Compound  Symmetry  Case  Theory  Remark  Volume per atom [Å³/atom]  experiment
AgCaAsS4  C2  -  HSE  -  27  -
Al2CuCo3  P3m1  pressure: 6 GPa  EAM (force field)  doubtful: it relaxed to a cell whose proportions differ from the given one's by over 8%  12  -
SiO2  P212121  biaxially strained by -1% in the (010) plane  BKS (force field)  -  13  unstrained SiO2 (P3221): volume = 12.55 Å³/atom (diffraction)
GaHgBr4  P-1  biaxially strained by +1.5% in the (001) plane  r2SCAN+D3(BJ)  -  32  -
Al4Ni2IrRu  Pmm2  -  GGA-PBEsol  -  13  -
SnC  P3m1  -  PET-OMat-S (machine-learned potential)  -  16  -
In6PBi2Sb3  Cm  +3% axial strain in the [001] direction  r²SCAN  -  35  -
Al2ZnW  Pmm2  -  vdW-DF-cx  -  15  -
Pb5GeSn4  R3m  -  r²SCAN  -  37  -
WNb2S4Se2  P3m1  +1.5% biaxial strain in the (0001) plane  GFN1-xTB (tight binding)  doubtful: it relaxed to a cell whose proportions differ from the given one's by over 8%  18  -
Pt3Fe  P4/mmm  -  r²SCAN  -  15  Pt3Fe (Pm-3m): volume = 14.42 Å³/atom (diffraction)
In2Cu2Ca2Ba  R-3m  -  r²SCAN  -  29  -
YSc2Ga2N5  R3m  -  PET-OMAD-S (machine-learned potential)  -  11  -
Sn2Co4Mo3  P-3m1  -  GGA-PBEsol  -  14  -
BaMgNH  P63mc  -  r²SCAN  -  18  -
Nb3GeO6  P6322  biaxially strained by +0.8% in the (0001) plane  GGA-PBEsol  -  13  -
NiPtZr2  Amm2  -  GAM  doubtful: it relaxed to a cell whose proportions differ from the given one's by over 8%  18  -
Co8MoNb2Ta  P3m1  pressure: 2.5 GPa  PET-OMat-S (machine-learned potential)  -  12  -
SnSi4Ge4C  Cm  -  GFN1-xTB (tight binding)  -  21  -
C54 TiGe2  -  -  r²SCAN  -  16  volume = 15.97 Å³/atom (diffraction)
Ni3CoFe2  P2/m  -  GGA-PBEsol  -  11  -
Al4IrCaSi2  P4/mmm  -  SOGGA  -  18  -
VMo2S3Se3  Cm  -  rev-vdW-DF2  -  19  -
FeInNa2O4  P2/m  -  r²SCAN  -  11  -
Co2La  Fd-3m  FM  GGA-PBEsol  -  15  -
AcKCl4  P4/mmm  -  MACE-MPA-0 (machine-learned potential)  -  32  -
In2CsP  I41/amd  -  GGA-PBEsol  -  45  -
Ti2Ba3O7  Imm2  biaxially strained by -3% in the (010) plane  rigid-ion Morse (force field)  -  14  -
BiCo2MgO6  R3  biaxially strained by -3% in the (0001) plane  r²SCAN  -  10  -
K2O  P42/mnm  -  SevenNet-l3i5 (machine-learned potential)  -  27  K2O (Fm-3m): volume = 22.22 Å³/atom (diffraction)
Ti8Co3Cu5  P4mm  -  HSE  doubtful  14  -
W3Ti5CN3  Imm2  pressure: 8 GPa  SevenNet-l3i5 (machine-learned potential)  -  12  -